At the GGA-PBEsol level, delafossite InAgO2 (R-3m) (+2.25% shear strain between [1-100] and [11-20]) shows a computed Eg (direct) of 0.981 eV. In the lab, unstrained InAgO2 (3-layer polytype, R-3m) shows a smallest direct gap of 3.0 eV (powder, diffuse reflectance).